With PBEsol, we obtain for Al1 H1 Sn1 Sr1 (P3m1) (remark: without LO-TO splitting) a highest Γ-point phonon frequency of 1267 cm⁻¹.
Calculations on B1 N4 P1 Si1 (R3) (biaxially strained by +1.5% in the (10-10) plane) with r2SCAN (remark: without LO-TO splitting) yield a highest Γ-point phonon frequency of 1334 cm⁻¹.
With PBEsol, we obtain for Y2CN2O2 (P63/mmc) (+0.75% uniaxial strain along [0001]) (remark: without LO-TO splitting) a highest Γ-point phonon frequency of 2198 cm⁻¹.
Calculations on Al1 Ga1 Se5 (I-4) with PBEsol (remark: without LO-TO splitting) yield a highest Γ-point phonon frequency of 370 cm⁻¹.
Calculations on Ba1 Cu1 In5 (P4/mmm) with MACE-MPA-0 (machine-learned potential) (remark: without LO-TO splitting) yield a highest Γ-point phonon frequency of 126 cm⁻¹.
Calculations on Al1 Mo2 W1 (P4/mmm) with r2SCAN (remark: without LO-TO splitting) yield a highest Γ-point phonon frequency of 341 cm⁻¹.
Calculations on β-aluminum titanate (-1.2% uniaxial deformation along [010]) with PBEsol (remark: without LO-TO splitting) yield a highest Γ-point phonon frequency of 884 cm⁻¹.
With r2SCAN, we obtain for Ag2 Hg1 Pb1 S1 Te3 (Cm) (remark: without LO-TO splitting) a highest Γ-point phonon frequency of 242 cm⁻¹.
Calculations on BaY₂O₄ (barium yttrium oxide) (Fd-3m) with r2SCAN (remark: without LO-TO splitting) yield a highest Γ-point phonon frequency of 565 cm⁻¹.
Calculations on Zn₂SnO₄ (zinc orthostannate) (Imma) with r2SCAN (remark: without LO-TO splitting) yield a highest Γ-point phonon frequency of 709 cm⁻¹. Experiment gives Zn2SnO4 (inverse spinel, Fd-3m) a highest zone-centre phonon of 667 cm⁻¹ (ceramic, 300 K, Raman spectroscopy).
With r2SCAN+rVV10, we obtain for Sc2 Se2 Te1 (R3m) (remark: without LO-TO splitting) a highest Γ-point phonon frequency of 283 cm⁻¹.
With r2SCAN, we obtain for Cd5Se3Te2 (R3m) (+0.75% uniaxial strain along [0001]) (remark: without LO-TO splitting) a highest Γ-point phonon frequency of 193 cm⁻¹.